First-principles data

r²SCAN predicts that Fe6NbSb4Ti3 (space group Cmm2, #35) has a shear modulus of 76 GPa and a modulus of elasticity of 191 GPa.

r²SCAN predicts that AlFe4GeO8 (space group Cm, #8) has an average volume per atom of 10 Å³/atom.

r²SCAN+rVV10 predicts that NbCo2As3 (space group Pmn21) has an average volume per atom of 15 Å³/atom.

GGA-PBEsol gives CrGeTi (space group P-62m, #189) a K_0 of 167 GPa.

HSE predicts that O4SiW (space group C2/m, #12) has a Young's modulus calculated with HSE06 of 455 GPa, a HSE06 shear modulus G of 180 GPa and a bulk modulus of elasticity of 320 GPa.

r²SCAN predicts that Ba3Sc2P4 (space group C2/c) has an average volume per atom of 29 Å³/atom.

r²SCAN predicts that Co3Si (space group I-4, #82) has a theoretical density of 7.77 g cm⁻³, an E_compound − E_competing phases of 77 meV per atom, a cohesive energy (E_coh) of 4.87 eV/atom and a DOS at the Fermi level of 0.39 per eV per atom.

r²SCAN predicts that CNb8 (space group P4/mmm, #123) has a net spin moment of 0.0 Bohr magnetons per atom.

r²SCAN+U gives VO (vanadium monoxide) (space group P42/mmc, #131) an average volume per atom of 12 Å³/atom. As measured, VO (Fm-3m) has a volume of 8.57 Å³/atom (diffraction).

r²SCAN gives BaO5RuSn (space group Pmma, #51) a net spin moment of 0.0 Bohr magnetons per atom.

HSE gives Ba2Co3O8 (space group I-42m, #121) a net spin moment of 0.4 Bohr magnetons per atom.

r²SCAN+rVV10 gives RbIn3Al4Se8 (space group P1) a net spin moment of 0.0 Bohr magnetons per atom.